Simulation summary

compound; space group; case; theory; remark; result; lab value
KScCdF6; P312; -; PET-MAD-S 1.6 (machine-learned potential); -; frequency of the lowest Γ-point optical mode (negative values denote imaginary frequencies) 71.99 cm^-1; -
beta-Sn; I4_1/amd; uniaxial [100] strain of +1%; MS-B86bl; -; "density of electronic states g(E) within roughly 0.2 eV on either side of the Fermi level 0.465 states/eV per atom; mean carrier speed at the Fermi energy 12.96 10⁵ m/s"; -
CdZrZn2; P4/mmm; -; PET-MAD-S 1.6 (machine-learned potential); doubtful: it relaxed to a cell whose proportions differ from the given one's by over 8%; "C44 58.23 GPa; νH 0.344; aggregate compressional wave velocity VP 4.051 km/s; vt (polycrystal) 1.977 km/s; θD^el 252.3 K"; -
TaNbW2C2 (tantalum niobium tungsten carbide); Pm; -; DFT-PBEsol; -; "aggregate compressional wave velocity VP 6.000 km/s; vt (polycrystal) 3.413 km/s; θD^el 480.9 K"; -
ordered PbS0.25Te0.75; R-3m; -; MGGAC; -; computed energy gap 1.1 eV; -
Ra2Be4AsP3; Amm2; -; r2SCAN+rVV10; -; mean atomic volume 19 Å³ per atom; -
Cu2GaBTe2Se2; C2; -; DFT (LDA); -; largest normal-mode wavenumber at the simulation cell's Brillouin-zone center 539.1 cm^-1; -
CsKTa2O6 (cesium potassium tantalum oxide); Fm-3m; -; SevenNet-0 (machine-learned potential); -; E_form -2.6 eV/atom; -
Ti2AgAl3; P3m1; -; PET-OMat-S (machine-learned potential); -; mean atomic volume 17 Å³ per atom; -
SrCdAsI; R-3m; -; rVV10; without LO-TO splitting; ω_max(Γ) 169 cm^-1; -
intermetallic LuZrTi4Co6; I4/mmm; -; PET-OMat-S (machine-learned potential); -; frequency of the lowest Γ-point optical mode (negative values denote imaginary frequencies) 44.47 cm^-1; -
NaAsSe2; R-3m; -; DFT-PBEsol; -; mean atomic volume 23 Å³ per atom; NaAsSe2 (Pc): volume 25.47 Å³/atom (100 K, diffraction)
WSTe; R3m; at 0.5 GPa; DFT (LDA); -; mean atomic volume 20 Å³ per atom; -
intermetallic Pd2AuZn3; P4/mmm; at 2.5 GPa; HISS; without LO-TO splitting; ω_max(Γ) 207 cm^-1; -
SrMn2Sb2; P-3m1; +2% biaxial strain in the (0001) plane, other dimensions held; DFT-HSE06; "not the ground state; doubtful: it relaxed to a cell whose proportions differ from the given one's by over 8%"; net spin moment 2.0 μB per atom; -
La2Rh4CoNiB2; I4/mmm; -; SevenNet-l3i5 (machine-learned potential); -; "C44 26.96 GPa; νH 0.396; aggregate compressional wave velocity VP 4.610 km/s; vt (polycrystal) 1.913 km/s; θD^el 260.6 K"; -